DFT results

crystal; space group; case; theory; remark; result; observed
K₂CuAuCl₆; I4/mmm; under biaxial strain of +1% in the (001) plane; HSE06; -; "theoretical min. direct gap 1.297 eV; strain-induced change in total energy 0.101 meV/atom; mean in-plane stress (negative in compression) 0.352 GPa"; -
ordered PbZnSe₁.₅Te₀.₅; P3m1; -; HSE06; -; theoretical min. direct gap 1.792 eV; -
BaBiBS₄; C2/m; -; TASK; -; theoretical min. direct gap 3.237 eV; band gap 2.34 eV (experimental value quoted from Geng et al.)
CaSe; P63/mmc; -; HSE06; -; theoretical min. direct gap 3.555 eV; CaSe (Fm-3m): smallest direct gap 4.9 eV (at an unstated temperature)
C₁₆H₆Cl₂N₄; P2₁/c; at 6 GPa; HSE06+D3(BJ); -; "theoretical min. direct gap 2.071 eV; mh* (harmonic average over directions) 1.768 m_e"; -
AuCl3; P21/c; at 4 GPa; HSE06+D3; -; theoretical min. direct gap 2.477 eV; -
C₂F₃N; P2₁/c; at 1.5 GPa; HISS+SOC; -; theoretical min. direct gap 9.499 eV; -
ordered Cs₁.₅Rb₀.₅KBi; P3m1; -; PBEsol; doubtful: the gap is so narrow that the bands may be crossed or inverted; theoretical min. direct gap 0.160 eV; -
InGa2Al2P5; I-4m2; -3% biaxial strain in the (001) plane; HSE06; -; theoretical min. direct gap 2.164 eV; -
GaNbF₈; Amm2; keeping the InNbF₈ lattice; TASK; -; theoretical min. direct gap 4.699 eV; -
SiSb₄Se₇; P3̄m1; -; r2SCANh; doubtful; theoretical min. direct gap 0.440 eV; -
Cs2Ba2PAs; P4mm; -; HSE06; -; "theoretical min. direct gap 1.694 eV; median energy of optical excitations 4.089 eV"; -
HgPbZn₂S₃Se; Cm; -; HSE06; -; "theoretical min. direct gap 2.084 eV; mh* (harmonic average over directions) 0.505 m_e"; -
CaSnO3; R-3; -; HSE06; -; theoretical min. direct gap 5.112 eV; -
beta-NaFeO2-type magnesium silicon nitride; -; -0.8% [001] uniaxial strain; DD-RSH-CAM; -; theoretical min. direct gap 6.920 eV; MgSiN2 (Pna21): smallest direct gap 6.35 eV (film, optical transmittance)
GeO₂ (germanium dioxide); C2/m; -0.5% [001] uniaxial strain; DD-RSH-CAM+SOC; -; theoretical min. direct gap 9.453 eV; unstrained GeO2 (rutile, P42/mnm): band gap 4.6 eV (single crystal, spectroscopic ellipsometry)
ordered Mg₁.₅Zn₀.₅SnO₃; P4mm; at 6 GPa; HSE06+D3; -; theoretical min. direct gap 2.378 eV; -
ordered Mg₀.₂₅Cd₀.₇₅S₀.₇₅Se₀.₂₅; Pmmm; under biaxial strain of +0.75% in the (100) plane; HSE06; -; "theoretical min. direct gap 0.980 eV; strain-induced change in total energy 0.737 meV/atom; mean in-plane stress (negative in compression) 1.035 GPa"; -
C2H6Hg; P21/c; at 1 GPa; LDA; -; theoretical min. direct gap 4.129 eV; -
ordered Cs₀.₂₅Rb₀.₂₅Li₀.₅Br; Imm2; -; vdW-DF-C09; -; theoretical min. direct gap 4.316 eV; -
MgCd2Zn3S6; P3m1; -1% biaxial strain in the (11-20) plane; SCAN0; -; theoretical min. direct gap 3.489 eV; -
ordered Cd₀.₅Mg₀.₅Se₀.₅Te₀.₅; R3m; -; GW (G0W0 from HSE06); -; theoretical min. direct gap 2.302 eV; -
VNO₂F₆; Cmmm; at 0.5 GPa; r2SCAN+D3(BJ); -; theoretical min. direct gap 3.498 eV; -
FeBiTe; P2₁/c; keeping the FeSbTe lattice; HSEsol; -; theoretical min. direct gap 0.980 eV; -
Rb2SnClBr5; I4mm; -; rev-vdW-DF2; -; theoretical min. direct gap 1.032 eV; -
B5AlN4P2; R3; +1% biaxial strain in the (0001) plane, other dimensions held; PBE0; -; theoretical min. direct gap 4.225 eV; -
PtN₂O₂; R3̄m; -; LDA; -; theoretical min. direct gap 2.164 eV; -
ordered KTa₀.₅Nb₀.₅O₃; R3m; -; HSE06; -; theoretical min. direct gap 3.725 eV; -
Ga₄Al₃P₃As₄; Imm2; -; HSE06; -; theoretical min. direct gap 2.016 eV; -
In₄SnTe₄; Pa3̄; -; HSE06; -; "theoretical min. direct gap 1.308 eV; mh* (harmonic average over directions) 0.271 m_e"; -
ordered Cd₀.₆Mg₀.₄Se₀.₆Te₀.₂S₀.₂; Cm; -; BEEF-vdW; -; theoretical min. direct gap 0.961 eV; -
SrTlO6I; P312; -3% uniaxial strain along [1-100], other dimensions held; SOGGA11; -; theoretical min. direct gap 2.606 eV; -